Within revPBE, MnSe (P63/mmc, no. 194) (remark: not the ground state; doubtful) is found to have a cell volume per atom of 20.5 Å³/atom. Measurements on MnSe (P63mc) find a volume of 24.70 Å³/atom (diffraction). Pd2Pt2GeSi3 (Pm, no. 6) was studied in PBE, where its formation energy from the elements equals -0.55 eV atom⁻¹. Within PBEsol, ordered HgS0.5Se0.5 (Cc, no. 9) is found to have a configurational energy (Pmc21 ordering taken as zero) of 2.377 meV/atom. Y5Si3Ge (P63/mcm) was studied in PET-MAD-S 1.6 (machine-learned potential), where its bulk modulus K equals 63 GPa. Within PBE, HfSn2 (P6222, no. 180) ((0001) biaxial strain, ε = +2.4%) is found to have an electronic DOS in a window of about ±0.2 eV centered on the Fermi energy of 0.458 states/eV per atom and a mean in-plane stress (negative in compression) of 4.398 GPa. Within LDA, InGaAlAs3 (P3m1, no. 156) is found to have a formation energy from the elements of -0.30 eV atom⁻¹. Within LDA, Si2CGe (P3m1, no. 156) (ε_[0001] = -1.5%, uniaxial) is found to have an electronic DOS in a window of about ±0.4 eV centered on the Fermi energy of 0.163 states/eV per atom. Within PET-OMAD-S (machine-learned potential), Sc2In3GaN6 (P4mm) (+2.4% uniaxial strain along [001]) is found to have a cell volume per atom of 11.8 Å³/atom. Within PBEsol, Sr2HfPbO6 (P4/mmm, no. 123) is found to have a density ρ of 7.588 g/cm^3, a mean nearest-neighbour distance of 2.230 angstrom, a lattice constant a of 4.162 angstrom, a cell parameter along the c axis of 8.299 angstrom and an average distance from the Hf site to its 6 nearest neighbors of 2.061 angstrom. Within PBE+U, Sr5Ti4CrO15 (Cmmm, no. 65) is found to have a formation energy from the elements of -3.36 eV atom⁻¹. InGaN2 (P3m1) (-0.5% uniaxial strain along [11-20]) was studied in PBEsol, where its average strain perpendicular to the loading direction equals 0.136 %. Within r2SCAN, Sc2TaNbO8 (P2) (+6.75% shear strain between [010] and [100]) (remark: doubtful) is found to have a directionally averaged hole effective mass (harmonic mean) of 3.268 mₑ. HgTe (F-43m, no. 216) was studied in PBEsol, where its G_VRH equals 14.02 GPa, its aggregate Young's modulus Y (VRH) equals 37.88 GPa, its energy difference ΔE with respect to the wurtzite phase equals -9.48 meV/atom, its ν_VRH equals 0.351, its isotropic aggregate VP equals 2.793 km s⁻¹ and its transverse sound velocity vt of the polycrystalline aggregate equals 1.337 km s⁻¹. When it is measured, the shear modulus is 14.6 GPa (290 K, Hill average from single-crystal stiffnesses), the Young's modulus is 39.4 GPa (290 K, Hill average from single-crystal stiffnesses), the Poisson's ratio is 0.344 (isotropic average of measured elastic constants) and the longitudinal speed of sound is 2.76 km/s (298 K). AlB2-type NbB2 (P6/mmm, no. 191) was studied in LDA, where its cell volume per atom equals 9.0 Å³/atom. Within PBE, Na3WN3 (Cc, no. 9) ((010) biaxial strain, ε = +1%) is found to have an E_strained − E_unstrained of 0.766 meV/atom and a mean in-plane stress (negative in compression) of 0.841 GPa. ordered Zr0.25Hf0.75O2 (P2/m, no. 10) was studied in PBE (remark: without LO-TO splitting), where its maximum zone-center phonon frequency (no LO-TO splitting) equals 762 cm⁻¹. Sr2FeMnO6 (Fm-3m) was studied in PET-OMat-S (machine-learned potential), where its lowest zone-center optical phonon frequency (negative if imaginary) equals -28.04 cm⁻¹. Within rev-vdW-DF2, NiAl2 (P-3m1, no. 164) (ε_[0001] = -1.6%, uniaxial) is found to have a lowest zone-center optical phonon frequency (negative if imaginary) of 173.7 cm⁻¹. Within r2SCAN, ordered Si0.5Ge0.25Sn0.25 (P3m1, no. 156) ((11-20) biaxial strain, ε = +2.4%) is found to have an ε⊥ (normal to the (11-20) plane) of -1.563 %. Within HSEsol, ordered Ga0.5Al0.5N (P3m1, no. 156) is found to have a calculated band gap of 4.07 eV. Within PET-OMAD-S (machine-learned potential), CuPt-ordered GaAs0.5Sb0.5 (R3m, no. 160) is found to have a cell volume per atom of 25.6 Å³/atom. Within MACE-MPA-0+D3(BJ) (machine-learned potential), BN (F-43m) (+2.4% uniaxial strain along [110], other dimensions held) is found to have an E_strained − E_unstrained of 8.136 meV/atom and a stress along the uniaxial loading direction (positive for tension) of 18.72 GPa. ScTaCl8 (P2, no. 3) was studied in PBE+D3(BJ), where its average distance from the Sc site to its 4 nearest neighbors equals 2.417 angstrom. Within r2SCAN, K3W4O12 (Im-3m, no. 229) (at a pressure of 4 GPa) is found to have a cell volume per atom of 12.2 Å³/atom.